Calculated properties

Formula; Symmetry; Case; Functional; Remark; Electron affinity [eV]; experimental value
Al₂AsBi (112̄0); R3m, No. 160; thickness t = 4.2 Å; r2SCAN meta-GGA; -; 3.52; -
Al₂AsSb (112̄0); R3m, No. 160; thickness t = 6.2 Å; DFT-LDA; -; 5.21; -
PtS₈Sn₂Zr; -; 2D form; DFT (PBEsol); -; 5.41; -
CdSSeZn (112̄0); P3m1, No. 156; thickness t = 6.1 Å; DFT (PBEsol); -; 4.03; -
WSSe; P-3m1; sheet, 2 layers; HSE06@PBE; -; 3.10; -
O₂Si; -; film, in (0001) orientation,, thickness ≈ 13 Å, Se substituted for the outermost O; DFT (PBEsol); -; 4.04; -
HfO₂; -; film, in (100) orientation,, thickness ≈ 10 Å, S substituted for the outermost O; DFT (PBE); -; 5.04; -
cubic ClCsO₄ (110); -; thickness t = 5.7 Å; DFT (PBE); doubtful: the cells may differ in a second way, such as a distortion that only some of them made, so their differences needn't come from the stated change; 1.70; -
PbCdTe2; Pmn21; (100) surface, 9.1 Å film; DFT (PBE); -; 4.25; -
GeN₄Si₂ (010); P2₁/m, No. 11; thickness t = 7.4 Å; HSE06@PBE; -; 4.38; -
Cd₂SeTe (100); Pmn2₁, No. 31; thickness t = 8.9 Å; DFT-LDA; -; 4.39; -
InTe (010); C2/m, No. 12; thickness t = 6.7 Å; DFT (PBEsol); -; 4.67; -
Ga2AlN3; Immm; (010) surface, 4.2 Å film; DFT (PBEsol); -; 3.23; -
alpha-GeS; -; 2D form, 3L; DFT-LDA; -; 3.80; GeS (Pnma): electron affinity = 4.11 eV (photoemission ionisation energy minus band gap)
SnO2; P3121; (0001) surface, 10.4 Å film; HSE06@PBE; -; 5.36; SnO2 (P42/mnm): electron affinity = 4.8 eV
rutile TiO2; P42/mnm; (100) surface, 9.3 Å film; DFT (PBE); -; 5.23; TiO2 (rutile, P42/mnm): electron affinity = 4 eV
In2GaP3; I-4m2; (100) surface, 6.1 Å film; DFT (PBE); -; 4.64; -
I-Cu₂S₄W; I4̄2m, No. 121; 2D form, 2L; r2SCAN+rVV10; -; 4.16; -
In4AlAs5; R3m; (11-20) surface, 4.3 Å film; DFT (PBE); -; 3.61; -
MgZnO2; Pmn21; (100) surface, 4.9 Å film; HSE06@PBE; -; 3.15; -
Sc4InN5; C2/m; (110) surface, 12.1 Å film; revPBE; -; 2.44; -
Ge2N2O; Cmc21; (110) surface, 4.9 Å film; DFT (PBEsol); -; 4.63; -
thortveitite-type O₇Sc₂Si₂ (110); -; thickness t = 5.1 Å; DFT (PBE); -; 3.33; -
As₃BGa₂ (112̄0); P3m1, No. 156; thickness t = 3.9 Å; r2SCAN meta-GGA; -; 3.74; -